Simulation summary

Cd4Hg2SeS5 (P3m1) (+4.5% biaxial strain in the (11-20) plane, other dimensions held) was studied in HSEsol, where its calculated minimum direct band gap equals 0.737 eV. Within DFT (r2SCAN), In4Ga2PAs5 (P3m1) (at 4.5 GPa) is found to have a calculated minimum direct band gap of 0.563 eV. AuFeOS (R3m) (+1.2% biaxial strain in the (0001) plane) was studied in DFT (r2SCAN), where its magnetic moment equals 0.55 μ_B/atom. Within WC, LuYO3 (P3m1) is found to have a reciprocal of the direction-averaged inverse hole effective mass of 0.814 m_0. BaCaO2 (P4/mmm) was studied in MACE-MPA-0 (machine-learned potential), where its average volume per atom equals 18.4 Å^3/atom. A 2D form of ReSSe (on the lattice of WSSe) was studied in DFT (PBE) (remark: doubtful), where its vacuum work function equals 4.24 eV. MoSnS4 (P-4m2) (on the lattice of HfSnS4) was studied in DFT (PBEsol), where its near-Fermi-level density of states (DOS, window half-width ≈ 0.2 eV) equals 0.874 states/eV per atom. In experiments on unstrained Se (P3121), the volume is 26.10 Å³/atom (diffraction). Se (selenium) (P3121) (-1.6% biaxial strain in the (0001) plane) was studied in PBE+D3, where its average volume per atom equals 24.8 Å^3/atom.